{"compound": "pyrochlore Ge2O7Sm2", "method": "r²SCAN+rVV10", "bulk modulus [GPa]": 215}
{"compound": "hexagonal CaO(11-24) surface", "space_group": "P6_3/mmc", "method": "r2SCAN", "surface energy [J/m²]": 1.33, "experimental value": "CaO (Fm-3m): mean surface energy = 1.31 J/m² (296 K, total surface energy, heat of solution)"}
{"compound": "orthorhombic Mo2Ni3Pd3W(100) surface", "space_group": "Ama2", "system": "no spin", "method": "r2SCAN", "surface energy [J/m²]": 2.14}
{"compound": "orthorhombic Hf3S", "space_group": "Cmcm", "method": "r2SCAN", "volume [Å³ per atom]": 18.8}
{"compound": "tetragonal O6OsSr2", "space_group": "P4_2/mnm", "method": "r2SCAN", "net moment [μB per atom]": 0.00}
{"compound": "monoclinic B3LiN", "space_group": "P2_1/c", "method": "HSE06", "computed least direct gap [eV]": 1.45}
{"compound": "trigonal Mg2O9Sc2Ti2", "space_group": "P-3c1", "method": "HSE06", "energy of formation [eV per atom]": -3.26}
{"compound": "Na2Ni3Ge5", "space_group": "Ibam", "system": "(100) surface, no spin", "method": "r²SCAN+rVV10", "surface energy [J/m²]": 0.90}
{"compound": "monoclinic As7In23MoSeTe24", "space_group": "Cm", "method": "r²SCAN+rVV10", "volume [Å³ per atom]": 33.5}
{"compound": "Ca3Sc2Si3O12", "space_group": "Ia-3d", "system": "pH: 7", "method": "a Pourbaix diagram (r²SCAN, with tabulated energies of ions and oxides)", "driving force to decompose in water at pH 7 and 1.23 V [eV per atom]": 0.07, "share of its atoms other than O and H that dissolve or leave as gas at pH 7 and 1.23 V [%]": 50, "volume of the solids with oxygen that it turns into at pH 7 and 1.23 V, over its own": 0.6}
{"compound": "Ac2Ti3O9", "space_group": "P-3m1", "method": "HSE06", "computed band gap [eV]": 3.32}
{"compound": "RbPd2As2", "space_group": "C2/m", "method": "r2SCAN", "bulk modulus [GPa]": 35}